DFT results

hybrid DFT (HSE06) run on AsB4PSb2 (I-42m, no. 121), neutral As antisite on the P site (As(P)), 40-atom cell finished: calculated maximum gap around the Fermi energy = 1.328 eV, calculated HOMO-LUMO gap = 1.328 eV
hybrid DFT (HSE06) run on Ge5Ni2Pt3Ti5 (C2, no. 5), Ge-site P (P(Ge)) (site 1 of 3), 1 in 10 finished: calculated maximum gap around the Fermi energy = 0.905 eV, calculated HOMO-LUMO gap = 0.000 eV
rMS-RPBEl run on CdS2Zn (Pmm2, no. 25) finished: calculated maximum gap around the Fermi energy = 1.792 eV, calculated HOMO-LUMO gap = 1.792 eV
PBE0 run on As3Ga7NP3 (Cm, no. 8) finished: calculated maximum gap around the Fermi energy = 0.619 eV, calculated HOMO-LUMO gap = 0.619 eV
hybrid DFT (HSE06) run on LaNbO8Zr2 (I-4, no. 82), neutral Li interstitial (Li(i)), 24-atom cell finished: calculated maximum gap around the Fermi energy = 3.489 eV, calculated HOMO-LUMO gap = 0.768 eV, total spin moment per cell = 1 Bohr magnetons, largest atomic spin magnetic moment = 0.369 Bohr magnetons
r2SCAN+D4 run on BaO5Sr4 (C2/m, no. 12), O-site Se (Se(O)) (next to 2 Ba and 4 Sr), 10% Se finished: calculated maximum gap around the Fermi energy = 3.207 eV, calculated HOMO-LUMO gap = 3.207 eV
rVV10 run on AsSe2 (C2/m, no. 12), Se-site S (S(Se)) (site 3 of 4), 1 in 24 finished: calculated maximum gap around the Fermi energy = 0.472 eV, calculated HOMO-LUMO gap = 0.472 eV
hybrid DFT (HSE06) run on CdS3TeZn3 (Cm, no. 8), neutral interstitial Cd (Cd(i)), 32-atom cell finished: calculated maximum gap around the Fermi energy = 1.069 eV, calculated HOMO-LUMO gap = 1.069 eV
TASK run on CsTe4 (P21/c), neutral Te interstitial, 40-atom cell finished: calculated maximum gap around the Fermi energy = 0.877 eV, calculated HOMO-LUMO gap = 0.877 eV
DD-r2SCANH run on ilmenite NiTiO3 (R-3) (remark: not the ground state) finished: calculated maximum gap around the Fermi energy = 3.618 eV, calculated HOMO-LUMO gap = 3.618 eV, largest atomic spin magnetic moment = 1.720 Bohr magnetons [measured: ordered moment = 2.3 μB (for Ni, neutron diffraction)]
DFT (r2SCAN) run on delafossite CuLaO2 (R-3m, no. 166), Cu-site As (As(Cu)), 1 in 8 finished: calculated maximum gap around the Fermi energy = 1.072 eV, calculated HOMO-LUMO gap = 0.723 eV
r2SCAN0 run on La2MoO6 (P2_1/c, no. 14), neutral Mo vacancy (V(Mo)), 36-atom cell finished: calculated maximum gap around the Fermi energy = 3.386 eV, calculated HOMO-LUMO gap = 3.386 eV, total spin moment per cell = 6 Bohr magnetons, largest atomic spin magnetic moment = 0.952 Bohr magnetons [measured: undoped La2MoO6 (I-42m): band gap = 3.65 eV (powder, absorption edge from reflection spectrum)]
DD-r2SCANH run on Au3La3Sb4 (I-43d, no. 220), Sb-site P (P(Sb)), 1 in 16 finished: calculated maximum gap around the Fermi energy = 0.982 eV, calculated HOMO-LUMO gap = 0.982 eV [measured: undoped Au3La3Sb4 (I-43d): band gap = 0.15 eV (polycrystal, optical reflectivity)]
hybrid DFT (HSE06) run on corundum-type indium(III) oxide, O-site Si (Si(O)), 1 in 18 finished: calculated maximum gap around the Fermi energy = 0.833 eV, calculated HOMO-LUMO gap = 0.833 eV [measured: undoped In2O3 (corundum type, R-3c): band gap = 3.0 eV (approximate)]
hybrid DFT (HSE06) run on Al4N5Sc (Cm, no. 8), neutral H interstitial (H(i)), 50-atom cell finished: calculated maximum gap around the Fermi energy = 4.025 eV, calculated HOMO-LUMO gap = 0.000 eV [measured: Al0.8Sc0.2N (alloy, P63mc): band gap = 5.0 eV (film, absorption edge from spectroscopic ellipsometry)]
HSEsol run on ferric vanadate (FeVO4) (I-4m2, no. 119) finished: calculated maximum gap around the Fermi energy = 3.788 eV, calculated HOMO-LUMO gap = 3.788 eV, largest atomic spin magnetic moment = 3.920 Bohr magnetons [measured: FeVO4 (P-1): ordered moment = 4.51 μB (for Fe, the largest of three sites, along the ellipse's major axis, at 2 K, by neutron diffraction); FeVO4 (phase I, P-1): band gap = 2.1 eV]